First-principles data

## TiVN in P4/mmm
HSE06 results
remark: doubtful: it includes the strain energy of another functional's geometry
formation energy per atom: -1.15 eV/atom

## magnesium cadmium sulfide (MgCdS2) in Cm
PET-MAD-S 1.6 (machine-learned potential) results
cell volume per atom: 24.0 Å³ per atom

## Ca4N2ClI in R-3m, under biaxial strain of -1.2% in the (11-20) plane
SevenNet-l3i5 (machine-learned potential) results
energy relative to the unstrained structure: 2.126 meV/atom
mean in-plane stress (negative in compression): -1.358 GPa

## Cu2In2SO3 in Cm
SevenNet-0 (machine-learned potential) results
remark: without LO-TO splitting
highest phonon wavenumber at q = 0 (without LO–TO splitting): 556 1/cm

## LiO in P42/mnm, at 10 GPa
HSE06 results
cell volume per atom: 8.2 Å³ per atom
experiment: LiO (P63/mmc) at ambient pressure: volume 8.37 Å³/atom (diffraction)

## TiGe3O8 in C222
PBEsol results
directionally averaged lattice thermal conductivity κ_L at room temperature: 18.12 W m-1 K-1
isotropic average of the lattice thermal conductivity tensor at room temperature in the absence of isotopic disorder: 18.44 W m-1 K-1

## La2YLuO6 in P21/c
PBEsol results
cell volume per atom: 14.7 Å³ per atom

## In5NSb4 in I-4
PBEsol results
G_Hill: 22.42 GPa
isotropic Young's modulus in the Voigt–Reuss–Hill (VRH) scheme: 58.88 GPa
elastic tensor component C11: 77.00 GPa
elastic tensor component C12: 36.56 GPa
elastic tensor component C13: 43.26 GPa
elastic tensor component C33: 72.99 GPa

## As3O4I in P4/mmm
MACE-MPA-0 (machine-learned potential) results
formation energy per atom: -0.77 eV/atom

## Bi2GeO5 in Cmc21, +1.5% biaxial strain in the (100) plane
PET-OMAD-S (machine-learned potential) results
cell volume per atom: 14.7 Å³ per atom
experiment: unstrained Bi2GeO5 (Cmc21): volume 14.46 Å³/atom (diffraction)

## RbAu2PSe4 in I222, at 1.5 GPa
HSE06 results
computed bandgap: 1.76 eV

## Mo-Cu compound MoCu2 in P4/mmm
MACE-MPA-0 (machine-learned potential) results
cell volume per atom: 18.3 Å³ per atom

## nickel palladium silicide (NiPd3Si8) in Pm-3m
MS-B86bl results
cell volume per atom: 15.3 Å³ per atom

## chalcopyrite-type zinc germanium diphosphide, under biaxial strain of -1% in the (110) plane
r2SCAN results
static k value: 12.0
experiment: unstrained ZnGeP2 (chalcopyrite, I-42d): static permittivity 11.48

## Ga2AlBAs4 in P-42m
r2SCAN results
m_h* (harmonic average over directions): 0.191 m₀

## Cd3Zn2S4Se in R3m
BEEF-vdW results
average electron effective mass: 0.12 m₀